ordered In0.5Ga0.5As [Fdd2, #43] / MACE-MPA-0 (machine-learned potential) / volume per atom: 26.7 Å^3/atom
YTe [Fm-3m], on the lattice of LaTe / DFT (LDA) (remark: without LO-TO splitting) / highest phonon wavenumber at q = 0 (without LO–TO splitting): 125 1/cm
LaAlSe3 [I-4m2, #119] / DFT-PBEsol / volume per atom: 29.1 Å^3/atom
wurtzite BeS, pressurized to 5 GPa / HSE06@PBE / calculated band gap: 4.48 eV; vs experimental value: BeS (F-43m) at ambient pressure: band gap = 5.5 eV
ZrWN2 [P-6, #174], -1.5% (10-10) biaxial strain / DFT-PBEsol / electronic density of states near the Fermi level (within about 0.4 eV): 0.159 states/eV per atom
CaMg2Bi2 [P-3m1, #164], uniaxially strained by +3% along [0001] / DFT (LDA) / CBM effective mass: 0.05 m_e
Zn4OSe3 [R3m, #160] / MACE-MPA-0+D3(BJ) (machine-learned potential) / volume per atom: 19.9 Å^3/atom
Sb2P2Se3Te3 [Pm, #6], keeping the Sb2As2Se3Te3 lattice / PBE+D3(BJ) / average nearest-neighbor distance ⟨dNN⟩: 2.606 Å / avg. 1NN shell distance (P site): 2.551 Å
GaP [F-43m], on the lattice of GaAs / DFT-PBEsol / average nearest-neighbor distance ⟨dNN⟩: 2.451 Å / average distance from the P site to its 4 nearest neighbors: 2.451 Å
NaIO2F2 [Cmcm, #63], biaxially strained by +2.4% in the (010) plane, cell otherwise fixed / DFT-PBEsol / lowest optical phonon frequency at Γ (imaginary shown as negative): 54.39 1/cm / one-third of the trace of the high-frequency dielectric tensor: 2.692 / zero-frequency electronic refractive index (directional average): 1.641
ordered SnSe0.25Te0.75 [P4/mmm, #123] / DFT-PBEsol / lowest optical phonon frequency at Γ (imaginary shown as negative): -48.63 1/cm
NbWS4 [P-6m2], +2% uniaxial strain along [11-20] / GFN1-xTB (tight binding) / volume per atom: 17.0 Å^3/atom
B2 RuGa [Pm-3m, #221] / SevenNet-l3i5 (machine-learned potential) / volume per atom: 14.0 Å^3/atom; vs experimental value: volume = 13.64 Å³/atom (diffraction)
Mn3IrP [P-4m2, #115] / DFT-HSE06 / total magnetic moment per atom: 0.00 μB per atom
galena (PbS) / TPSS / volume per atom: 26.6 Å^3/atom; vs experimental value: volume = 26.06 Å³/atom (250 K, diffraction)
hexagonal Na3Sb [P63/mmc], +1.5% biaxial strain in the (0001) plane, other dimensions held / DFT-HSE06 / calculated band gap: 0.99 eV; vs experimental value: Na3Sb (hexagonal, P63/mmc): band gap = 1.1 eV (n-type photocathode)
Mg2AuGe [F-43m, #216] / rSCAN / calculated band gap: 0.00 eV
ScTiN2 [P4/mmm], at 10 GPa / DFT-PBEsol / lowest optical phonon frequency at Γ (imaginary shown as negative): 294.6 1/cm
ordered Hf0.5Ti0.5S2 [Pc, #7] / AM05+U (remark: doubtful) / CBM effective mass: 2.54 m_e
L12 NbZn3 [Pm-3m] / DFT (LDA) / electronic density of states near the Fermi level (within about 0.2 eV): 0.341 states/eV per atom / Fermi velocity averaged over the Fermi surface: 5.545 10⁵ m/s
NbMoS4 [P-3m1, #164], biaxially strained by +1.6% in the (0001) plane, cell otherwise fixed / r2SCAN+D3(BJ) / average nearest-neighbor distance ⟨dNN⟩: 2.448 Å / shortest center-to-vertex distance in the S coordination polyhedron: 2.432 Å / maximum first-shell bond length around sulfur: 2.466 Å
Ca6N2SbAs [Fm-3m, #225], -2.4% (110) biaxial strain / PET-OMat-S (machine-learned potential) / strain energy per atom: 12.09 meV per atom / ⟨σ∥⟩ (tension positive): -3.745 GPa
Ni2SeTe, sheet / rSCAN / electronic density of states near the Fermi level (within about 0.2 eV): 0.849 states/eV per atom
AlB2-type HfB2 [P6/mmm] / DFT-PBEsol / electronic density of states near the Fermi level (within about 0.2 eV): 0.099 states/eV per atom / VRH shear modulus G: 257.4 GPa / polycrystalline Young's modulus (Hill): 583.8 GPa / elastic stiffness c11: 627.4 GPa / elastic stiffness c12: 65.67 GPa / elastic stiffness c13: 134.3 GPa; vs experimental value: shear modulus = 223 GPa (ceramic), Young's modulus = 500 GPa (AlB2 type)
Mg [Fm-3m, #225] / DFT-PBEsol / electronic density of states near the Fermi level (within about 0.2 eV): 0.472 states/eV per atom / Fermi velocity averaged over the Fermi surface: 11.42 10⁵ m/s / VRH shear modulus G: 15.67 GPa / polycrystalline Young's modulus (Hill): 41.22 GPa / elastic stiffness c11: 47.25 GPa / elastic stiffness c12: 32.12 GPa; vs experimental value: Mg (P63/mmc): shear modulus = 16.5 GPa (298 K); Mg (hcp, P63/mmc): Young's modulus = 45 GPa (298 K)
SrCeO3 [P3m1, #156], -3% (0001) biaxial strain / MACE-MPA-0 (machine-learned potential) / strain energy per atom: 17.83 meV per atom / ⟨σ∥⟩ (tension positive): -6.312 GPa
Ni3Cu3Sn2 [Pmm2, #25] / optB88-vdW / volume per atom: 13.6 Å^3/atom
SrTiO3 [Amm2, #38], +1% (010) biaxial strain / DFT-PBE / lattice parameter a: 3.969 Å / lattice parameter b: 5.564 Å / unit-cell parameter c: 5.668 Å / volumetric mass density: 4.868 g/cm^3 / average nearest-neighbor distance ⟨dNN⟩: 2.062 Å / shortest center-to-vertex distance in the Sr coordination polyhedron: 2.690 Å; vs experimental value: unstrained SrTiO3 (perovskite, cubic, Pm-3m): density = 5.116 g/cm³ (298 K, X-ray)
TaMoCN [R3m, #160] / WC / electronic density of states near the Fermi level (within about 0.2 eV): 0.349 states/eV per atom / Fermi velocity averaged over the Fermi surface: 5.768 10⁵ m/s
BaSr2Cl6 [P-6, #174], -4.5% (0001) biaxial strain / DFT-PBEsol / CBM effective mass: 0.55 m_e
In3AlO6 [R3], +1.6% biaxial strain in the (0001) plane, other dimensions held / DFT-PBEsol / average nearest-neighbor distance ⟨dNN⟩: 2.021 Å / shortest center-to-vertex distance in the In coordination polyhedron: 2.133 Å / maximum first-shell bond length around indium: 2.303 Å
monoclinic GaAlO3, +3.6% (010) biaxial strain / DFT-PBEsol / calculated band gap: 2.57 eV; vs experimental value: GaAlO3 (alloy, R-3c): band gap = 6.45 eV (film, XPS energy-loss onset)